Simulation summary

[PET-OMat-S (machine-learned potential)] intermetallic ZrV4W (F-43m) (remark: without LO-TO splitting): highest Γ-point phonon frequency = 336 cm-1
[r2SCAN meta-GGA] calcium lanthanum nickel silicide (CaLaNi2Si4) (Amm2), 6 GPa (remark: without LO-TO splitting): highest Γ-point phonon frequency = 423 cm-1
[HSE12s] Mo3Cu (P2/m) (remark: without LO-TO splitting): highest Γ-point phonon frequency = 244 cm-1
[optB88-vdW] L12 NbRu3 (remark: without LO-TO splitting): highest Γ-point phonon frequency = 198 cm-1
[PET-OMAD-S (machine-learned potential)] La2Ge2Te (R-3m) (remark: without LO-TO splitting): highest Γ-point phonon frequency = 184 cm-1
[PET-MAD-S 1.6 (machine-learned potential)] Hf2N2Se (Immm) (remark: without LO-TO splitting): highest Γ-point phonon frequency = 663 cm-1
[r2SCAN meta-GGA] intermetallic TiNiIn5 (P4/mmm) (remark: without LO-TO splitting): highest Γ-point phonon frequency = 196 cm-1
[r2SCAN meta-GGA] In4S4TeSe (Imm2), shear strain of +3% between the [010] and [001] directions (remark: without LO-TO splitting): highest Γ-point phonon frequency = 346 cm-1
[DFT (PBEsol)] LiNbO3-type ZnTiO3, +1.5% isotropic strain within the (0001) plane (remark: without LO-TO splitting): highest Γ-point phonon frequency = 750 cm-1
[DFT (PBEsol)] intermetallic TiRuGa (P-62m) (remark: without LO-TO splitting): highest Γ-point phonon frequency = 324 cm-1
[Stillinger-Weber (force field)] cadmium zinc sulfide (CdZn6S7) (R3m) (remark: without LO-TO splitting): highest Γ-point phonon frequency = 466 cm-1
[r2SCAN meta-GGA] In3Al2P3Sb2 (R3m), shear strain of +0.75% between the [11-20] and [0001] directions (remark: without LO-TO splitting): highest Γ-point phonon frequency = 428 cm-1
[DFT (PBEsol)] In7P6Sb (R3m), +1.5% shear strain between [1-100] and [11-20] (remark: without LO-TO splitting): highest Γ-point phonon frequency = 322 cm-1
[PET-MAD-S 1.6+D3(BJ) (machine-learned potential)] wurtzite InAs (P63mc), -1.6% uniaxial strain along [0001] (remark: without LO-TO splitting): highest Γ-point phonon frequency = 215 cm-1; vs measured: InAs (P63mc): highest zone-centre phonon = 217.2 cm⁻¹ (nanostructure, 78 K, Raman scattering)
[DFT (PBEsol)] BaPO3 (Fm-3m) (remark: without LO-TO splitting): highest Γ-point phonon frequency = 602 cm-1
[PET-OMat-S (machine-learned potential)] intermetallic Hf2ZrAl3 (Cmmm), at the lattice parameters of Hf2ZrIn3 (remark: without LO-TO splitting): highest Γ-point phonon frequency = 223 cm-1
[r2SCAN meta-GGA] intermetallic MgInCu3Ag (R3m) (remark: without LO-TO splitting): highest Γ-point phonon frequency = 288 cm-1
[rVV10] TaBSe (R-3m) (remark: without LO-TO splitting): highest Γ-point phonon frequency = 616 cm-1
[DFT (PBEsol)] Cu2CdGeTe4 (I-42m), +1.6% uniaxial strain along [001], other dimensions held (remark: without LO-TO splitting): highest Γ-point phonon frequency = 215 cm-1
[DFT (PBEsol)] Ca3GaO (Pm-3m), -0.8% biaxial strain in the (001) plane (remark: without LO-TO splitting): highest Γ-point phonon frequency = 315 cm-1
[HSE06 hybrid DFT] LaCuO (P4/nmm) (remark: without LO-TO splitting): highest Γ-point phonon frequency = 458 cm-1
[SevenNet-0 (machine-learned potential)] intermetallic MgAuZn2 (P4/mmm) (remark: without LO-TO splitting): highest Γ-point phonon frequency = 222 cm-1
[HSE06 hybrid DFT] cobalt sulfide (CoS) (P6_3/mmc), at the lattice parameters of TaS (remark: doubtful; without LO-TO splitting): highest Γ-point phonon frequency = 288 cm-1
[PET-MAD-S 1.6 (machine-learned potential)] sodium cadmium arsenide (NaCdAs) (P-6m2) (remark: without LO-TO splitting): highest Γ-point phonon frequency = 212 cm-1
[rVV10] SnHfS2Se2 (P3m1) (remark: without LO-TO splitting): highest Γ-point phonon frequency = 310 cm-1
[r2SCAN meta-GGA] strontium magnesium nitride (SrMg2N2) (P-3m1), -1% isotropic strain within the (0001) plane (remark: without LO-TO splitting): highest Γ-point phonon frequency = 516 cm-1
[HSE06 hybrid DFT] BeHg3TeS3 (R3m), -2.4% uniaxial strain along [1-100] (remark: without LO-TO splitting): highest Γ-point phonon frequency = 513 cm-1
[HSE06 hybrid DFT] intermetallic NiZn2 (P-3m1) (remark: without LO-TO splitting): highest Γ-point phonon frequency = 241 cm-1
[MACE-MPA-0 (machine-learned potential)] sodium mercury indium telluride (Na3Hg2In3Te8) (P-4), 1.5 GPa (remark: without LO-TO splitting): highest Γ-point phonon frequency = 201 cm-1
[DFT-LDA] ilmenite-type CaSnO3, ε_[11-20] = -3%, uniaxial (remark: without LO-TO splitting): highest Γ-point phonon frequency = 622 cm-1
[DFT (PBEsol)] barium scandium bismuth oxide (Ba2ScBiO6) (R-3) (remark: without LO-TO splitting): highest Γ-point phonon frequency = 698 cm-1
[DFT (PBEsol)] thallium magnesium indium chloride (TlMgInCl6) (P312) (remark: without LO-TO splitting): highest Γ-point phonon frequency = 287 cm-1